According to PBEsol, Ta3WAs4 (Cc) has an average volume per atom of 17 A^3/atom.
At the PBEsol level, Al3AsSb2 (I-4m2, no. 119) shows an average volume per atom of 27 A^3/atom.
At the LDA level, ordered Zr0.5Ti0.5GeTe (P4mm, no. 99) shows an average volume per atom of 20 A^3/atom.
According to r2SCAN+D3(BJ), TiHfTaSe6 (Cm) has an average volume per atom of 23 A^3/atom.
According to PBEsol, L12 MnPd3 has an average volume per atom of 14 A^3/atom. In the lab, MnPd3 (I4/mmm) shows a volume of 14.83 Å³/atom (diffraction).
At the r2SCAN level, KTlI2 (R-3m) shows an average volume per atom of 44 A^3/atom.
At the HISS level, Sc3NiZn2 (P2/m, no. 10) shows an average volume per atom of 18 A^3/atom.
At the PBEsol level, SrPt2Ge (P63/mmc) shows an average volume per atom of 21 A^3/atom.
According to HISS, Au3SnSb2 (Fmmm, no. 69) has an average volume per atom of 23 A^3/atom.
According to PET-MAD-S 1.6 (machine-learned potential), Ge2Sn4S4TeSe (Cm, no. 8) has an average volume per atom of 26 A^3/atom.
At the r2SCAN level, NiPtAl (Pnma, no. 62) shows an average volume per atom of 13 A^3/atom.
At the HSE06 level, Sc6ZnCd4Si (Amm2) shows an average volume per atom of 21 A^3/atom.
At the r2SCAN+D3(BJ)-ATM level, TiVAl2 (I4/mmm, no. 139) shows an average volume per atom of 15 A^3/atom.
According to HSE06, Ta2Mn3Au (P63/mmc, no. 194) has an average volume per atom of 14 A^3/atom.
At the r2SCAN level, Au2Ga2Sb (P63/mmc, no. 194) shows an average volume per atom of 21 A^3/atom.
At the BLYP level, Ca2IrPtSn4 (Amm2, no. 38) shows an average volume per atom of 25 A^3/atom.